## PtSe2Br6 [P-1]
rev-vdW-DF2 results
remark: without LO-TO splitting
top zone-centre optical mode: 261 cm-1

## YTiInGa [F-43m], on the lattice of YScInGa
PBEsol+SOC results
calculated E_gap: 0.00 eV

## Ag2CdGeS4 [I-42m]
B3LYP results
calculated direct band gap: 1.944 eV
measured: Ag2CdGeS4 (Pna21): band gap 2.32 eV (UV/vis/NIR diffuse reflectance)

## Pb3S2Se [I4/mmm], at 2 GPa
HSE06 hybrid DFT results
cell volume per atom: 26.6 A^3/atom